compound; symmetry; measured; functional; volume [A^3/atom]
La3Te4; I-43d, #220; volume = 31.79 Å³/atom (diffraction); GGA-PBE; 32.5
RbBiS2; R-3m, #166; -; GGA-PBE; 29.5
BaMoF5; C2/c, #15; -; r²SCAN+U; 19.6
LuAlB2O6; C2/c; -; r²SCAN; 8.4
KLiTe; P4/nmm, #129; volume = 30.12 Å³/atom (diffraction); r²SCAN+rVV10; 29.4
V2H; I-42d, #122; -; r²SCAN; 9.7
BaIn2GeS6; P1; -; r²SCAN+rVV10; 25.3
NaNiBO3; P213, #198; -; r²SCAN+U; 11.2
VRe2O8; P-3m1; -; r²SCAN+rVV10; 15.0
BaFeH8; P-4; -; r²SCAN; 9.2
KMnCrBr6; Pc; -; r²SCAN+U; 28.7
NbVF6; I4/mmm; -; r²SCAN+U+rVV10; 16.3
TlInF2; C2/c, #15; -; r²SCAN+rVV10; 19.7
Lu3Ni6Si2; Im-3m, #229; -; r²SCAN; 14.4
quadruple perovskite CaCu3Ti4O12; -; volume = 10.15 Å³/atom (diffraction); r²SCAN; 10.1
UIrSn; P-62m, #189; -; r²SCAN; 21.5